compound, symmetry, case, experimental value, functional, calculated electronic band gap [eV]
alpha-niobium dioxide, -, -, band gap = 0.88 eV, HISS, 1.9
hexagonal tungsten trioxide, #191, (11-20) plane strained biaxially by -1%, "WO3 (hexagonal, P6/mmm): band gap = 2.74 eV (nanostructure, UV-vis diffuse reflectance)", HSE06 hybrid DFT, 1.7
MgVN2, #194, lattice fixed to that of MgMoN2, -, OFR2, 0.0
C8H6N2O2S4, #2, P = 1.5 GPa, -, HSEsol, 1.7
BaCu2P2, #129, (001) plane strained biaxially by +3%, -, r²SCAN+D4, 0.0
Mg2Ta2O7, C2/m, -0.5% uniaxial strain along [100], -, r2SCAN meta-GGA, 4.4
MgSnN2 (magnesium tin nitride), #8, -, "MgSnN2 (alloy, Fm-3m): band gap = 2.3 eV", GW (G0W0@HSE06), 2.1
CuSiBiS, R3m, -, -, PBE0, 1.4
Ta10FeCo, #139, -, -, DFT (PBEsol), 0.0
Zr3PtS4Te4, #10, -, -, r²SCAN+rVV10, 0.0
C6H6AlIO2, #2, -, -, AK13, 3.5
Sc2In3YP6, P3m1, -, -, HSE06 hybrid DFT, 0.0
Hf2TiSiC4, #156, "P3m1 chemical order, 20% hetero-pairs", -, r2SCAN meta-GGA, 1.1
RuOCl2, #71, -, -, HSE06+D3(BJ), 0.0
C12H12N2Te2, #2, P = 1 GPa, -, RS-DDH, 2.9
Sr2Au2CoO2Se2, #139, -, -, HSE06 hybrid DFT, 0.0
Co4Cu3, #139, -3% strain applied along the [100] axis, -, HSE06 hybrid DFT, 0.0
Sn3SiS4Se4, #10, -, -, vdW-DF-cx, 0.7
BaBiF6, #166, P = 4 GPa, -, M11-L, 0.0
La12Sn3Al, #123, -, -, HSE12+SOC, 0.0
CsB3S5, #1, +3% strain applied along the [100] axis, -, DFT-LDA, 2.3
Cd2Zn4S2TeSe3, #8, +2% strain applied along the [001] axis, -, HSE06 hybrid DFT, 1.7
PbGeBr4, P2/m, -, -, DD-r²SCANH, 3.6
AgIn4AlSe8, #111, -, -, r2SCAN meta-GGA, 0.8